Computed values

monoclinic PbZn(BO3)2 (P2_1/c, no. 14) was studied in r²SCAN+rVV10, where its volume equals 10.1 Å³/atom.

Cs3Mo12O36(AsO4) (I23) was studied in r²SCAN+U, where its volume equals 15.8 Å³/atom.

Within r2SCAN meta-GGA, KBa23Bi15O60(SO4) (R3m) is found to have a volume of 18.4 Å³/atom.

Within r2SCAN meta-GGA, monoclinic Co3Ni2Pt (C2, no. 5) is found to have a volume of 11.6 Å³/atom.

Pd9Te4 (P21/c) was studied in r2SCAN meta-GGA, where its volume equals 18.2 Å³/atom. In the lab, Pd9Te4 (P21/c) shows a volume of 17.66 Å³/atom (diffraction).

hexagonal CaGe2 (P6_3mc, no. 186) was studied in r2SCAN meta-GGA, where its volume equals 23.5 Å³/atom.

Within r²SCAN+rVV10, Rb2AgPbBiTe4 (P3m1) is found to have a volume of 36.2 Å³/atom.

tetragonal Hg2SnSe4 (I-4, no. 82) was studied in r²SCAN+rVV10, where its volume equals 28.1 Å³/atom. In the lab, Hg2SnSe4 (I-4) shows a volume of 27.55 Å³/atom (diffraction).

Ni6Cu2N (Fm-3m) was studied in r2SCAN meta-GGA, where its volume equals 10.2 Å³/atom.

Within r2SCAN meta-GGA, trigonal Ce2ZrO6 (P-3m1, no. 164) is found to have a volume of 12.6 Å³/atom.

monoclinic TeO2 (P2/c, no. 13) was studied in r²SCAN+rVV10, where its volume equals 15.8 Å³/atom. In the lab, TeO2 (P41212) shows a volume of 14.70 Å³/atom (diffraction).

Within r2SCAN meta-GGA, PtCuAs4 (P21/c) is found to have a volume of 17.9 Å³/atom.

Within r²SCAN+U, monoclinic MnTa2(P2O7)3 (P2_1/c, no. 14) is found to have a volume of 13.6 Å³/atom.

Within r2SCAN meta-GGA, triclinic Lu6Nb3C8 (P1, no. 1) is found to have a volume of 14.3 Å³/atom.

Within r2SCAN meta-GGA, trigonal ThNi7 (P-3m1, no. 164) is found to have a volume of 12.9 Å³/atom.

orthorhombic Ru3As2P (Pnma, no. 62) was studied in DFT (PBEsol), where its volume equals 14.4 Å³/atom.

Within r2SCAN meta-GGA, monoclinic La2NiSi (P2_1/m, no. 11) is found to have a volume of 24.2 Å³/atom.

Within r2SCAN meta-GGA, orthorhombic TaVO5 (Pnma, no. 62) is found to have a volume of 16.4 Å³/atom. As measured, it has a volume of 16.19 Å³/atom (diffraction).

Within r²SCAN+rVV10, CdIn2SnP4 (I-42m) is found to have a volume of 25.3 Å³/atom.

triclinic Lu6Mg3O2N2Se6F2 (P-1, no. 2) was studied in r²SCAN+rVV10, where its volume equals 17.6 Å³/atom.

Within r²SCAN+rVV10, triclinic As6S5 (P1, no. 1) is found to have a volume of 25.7 Å³/atom.

Within r2SCAN meta-GGA, rhombohedral Hf2NbCo3 (R-3m, no. 166) is found to have a volume of 15.0 Å³/atom.

rhombohedral CsHf3ZrN5 (R3m, no. 160) was studied in r²SCAN+rVV10, where its volume equals 13.7 Å³/atom.

Within r2SCAN meta-GGA, Zr4C3Bi2 (P-3m1) is found to have a volume of 18.8 Å³/atom.